DFT results

| Compound | Symmetry | System | measured | Functional | Remark | Volume [Å³ per atom] |
|---|---|---|---|---|---|---|
| Cd3In2O6 | #160 | - | - | LDA | - | 14.5 |
| SrSn2O3 | P21/m | - | - | GGA-PBEsol | - | 17.1 |
| HfGeSi2O8 | #35 | - | - | AM05 | - | 9.5 |
| Zr2TaCo2Si3 | #36 | -1.6% (001) biaxial strain | - | GGA-PBEsol | - | 14.2 |
| Ni3Pt | #166 | - | - | EAM (force field) | - | 11.8 |
| YScGaN3 | #156 | - | - | LDA | - | 11.3 |
| TaWCo6 | #187 | -3.6% (11-20) biaxial strain | - | GGA-PBEsol | - | 10.9 |
| Fe | #225 | - | volume 11.58 Å³/atom (diffraction) | GGA-PBEsol | doubtful | 10.0 |
| ScSi2NbO8 | #119 | -2.4% (110) biaxial strain | - | GGA-PBEsol | - | 10.1 |
| K4PbP2 | R-3m | - | - | SevenNet-l3i5 (machine-learned potential) | - | 39.5 |
| LiPt2Sn | #194 | +1.5% (0001) biaxial strain | - | MACE-MPA-0 (machine-learned potential) | - | 18.4 |
| FeNiO3 | R-3 | -1% biaxial strain in the (10-10) plane | - | GGA-PBE | - | 9.0 |
| ScInCS | #156 | - | - | r2SCAN+rVV10 | - | 20.5 |
| ordered W0.6Mo0.4 | #12 | - | - | GGA-PBEsol | - | 15.6 |
| ScGa2AlO6 | #146 | - | - | GGA-PBEsol | - | 9.9 |
| ordered GaTe0.25Se0.75 | #156 | -2.25% [1-100] uniaxial strain | - | PBE+D3(BJ) | - | 25.6 |
| Cs2PtCl4 | P4/mmm | - | Cs2PtCl4 (Cmcm): volume 37.50 Å³/atom (diffraction) | PET-OMAD-S (machine-learned potential) | - | 35.7 |
| Na3Bi2 | #15 | +1.2% [100] uniaxial strain | - | GGA-PBEsol | - | 30.0 |
| wurtzite-derived ZnSiN2 | - | - | - | GGA-PBE | - | 10.6 |
| Pb2SnSe2Te | P3m1 | at 1.5 GPa | - | GGA-PBE | - | 30.0 |
| Li2Pt7Pd7 | Cm | -0.8% biaxial strain in the (010) plane | - | PET-OMat-S (machine-learned potential) | - | 14.9 |
| ScAlN2 | Pna21 | - | - | r²SCAN | - | 12.1 |
| ordered Hg0.5Zn0.5S0.5Te0.5 | #115 | - | - | r²SCAN | - | 27.0 |
| Ta2Mo2Co11Ni | #38 | -1.5% (001) biaxial strain | - | GGA-PBEsol | - | 11.1 |